{"compound": "Al5Mo", "space_group": "P6322", "method": "PET-MAD-S 1.6 (machine-learned potential)", "volume per atom [Å3/atom]": 15.1, "experiment": "volume 15.43 Å³/atom (diffraction)"}
{"compound": "L10 CuAu", "space_group": "P4/mmm", "system": "+1.6% uniaxial deformation along [110]", "method": "EAM (force field)", "remark": "doubtful: it relaxed to a cell whose proportions differ from the given one's by over 8%", "volume per atom [Å3/atom]": 14.2, "experiment": "unstrained CuAu (P4/mmm): volume 14.39 Å³/atom (diffraction)"}
{"compound": "NiAs-type NbS", "space_group": "P63/mmc", "system": "-1.5% uniaxial strain along [11-20]", "method": "MACE-MPA-0 (machine-learned potential)", "volume per atom [Å3/atom]": 15.7, "experiment": "unstrained NbS (P63/mmc): volume 15.42 Å³/atom (diffraction)"}
{"compound": "TlPdSe", "space_group": "C2/m", "method": "DFT (PBEsol)", "remark": "doubtful: it relaxed to a cell whose proportions differ from the given one's by over 8%", "volume per atom [Å3/atom]": 23.5}
{"compound": "AgErSi", "space_group": "P-62m", "method": "DFT (PBEsol)", "volume per atom [Å3/atom]": 19.2}
{"compound": "Kr", "space_group": "Fm-3m", "method": "DFT-LDA", "volume per atom [Å3/atom]": 37.8}
{"compound": "Cu8AuPd5", "space_group": "Amm2", "system": "under 10 GPa", "method": "optB88-vdW", "volume per atom [Å3/atom]": 12.8}
{"compound": "BiLi9Sb2", "space_group": "Immm", "system": "+0.75% equibiaxial strain in (001)", "method": "hybrid DFT (HSE06)", "volume per atom [Å3/atom]": 17.9}
{"compound": "AlFeOsTi", "space_group": "F-43m", "system": "+2.4% equibiaxial strain in (001)", "method": "DFT-LDA", "volume per atom [Å3/atom]": 13.1}
{"compound": "CaGe2Te3", "space_group": "Immm", "method": "DFT (PBEsol)", "volume per atom [Å3/atom]": 27.8}
{"compound": "NaCuIn2Se4", "space_group": "Fmm2", "method": "PBEsol+D3(BJ)", "volume per atom [Å3/atom]": 25.9}
{"compound": "MgPdAu6", "space_group": "I4/mmm", "system": "-2.4% biaxial strain in the (001) plane", "method": "PET-OMat-S (machine-learned potential)", "volume per atom [Å3/atom]": 17.3}
{"compound": "MgScTi4Co6", "space_group": "I4/mmm", "system": "at 5 GPa", "method": "DFT (PBEsol)", "volume per atom [Å3/atom]": 12.7}
{"compound": "orthorhombic beryllium silicon nitride", "space_group": "Pna21", "system": "+0.75% equibiaxial strain in (001)", "method": "hybrid DFT (HSE06)", "volume per atom [Å3/atom]": 8.4, "experiment": "unstrained BeSiN2 (Pna21): volume 8.36 Å³/atom (diffraction)"}
{"compound": "Ge2SSe", "space_group": "Pmc21", "method": "r2SCAN+rVV10", "volume per atom [Å3/atom]": 22.3}
{"compound": "Ta5Pd2", "space_group": "I4/mmm", "system": "+3.6% uniaxial strain along [100]", "method": "PET-MAD-S 1.6 (machine-learned potential)", "volume per atom [Å3/atom]": 17.2}
{"compound": "C8H5NiS5", "space_group": "P21", "system": "under 3 GPa", "method": "rVV10", "volume per atom [Å3/atom]": 12.1, "experiment": "C8H5NiS5 (P21) at ambient pressure: volume 14.36 Å³/atom (293 K, diffraction)"}
{"compound": "Al3Ag", "space_group": "Pmmn", "method": "EAM (force field)", "volume per atom [Å3/atom]": 16.7}
{"compound": "SnCu2BaGe", "space_group": "I4mm", "system": "+2.4% equibiaxial strain in (001)", "method": "DFT (r2SCAN)", "volume per atom [Å3/atom]": 22.5}
{"compound": "TiNi3", "space_group": "P21/m", "method": "DFT (PBEsol)", "volume per atom [Å3/atom]": 11.3, "experiment": "TiNi3 (P63/mmc): volume 11.67 Å³/atom (diffraction)"}
{"compound": "Cu2BaO2", "space_group": "I41/amd", "system": "+1% uniaxial deformation along [100]", "method": "rigid-ion Morse (force field)", "volume per atom [Å3/atom]": 16.2, "experiment": "unstrained Cu2BaO2 (I41/amd): volume 16.48 Å³/atom (diffraction)"}
{"compound": "CrCoF6", "space_group": "R-3", "method": "DFT (PBEsol)", "volume per atom [Å3/atom]": 11.6}
{"compound": "SnTiS2Se2", "space_group": "C2/m", "system": "+0.8% equibiaxial strain in (100)", "method": "r2SCAN+rVV10", "volume per atom [Å3/atom]": 23.0}
{"compound": "WZr2Si2", "space_group": "P4/mbm", "system": "+2.4% equibiaxial strain in (001)", "method": "TM", "volume per atom [Å3/atom]": 17.2}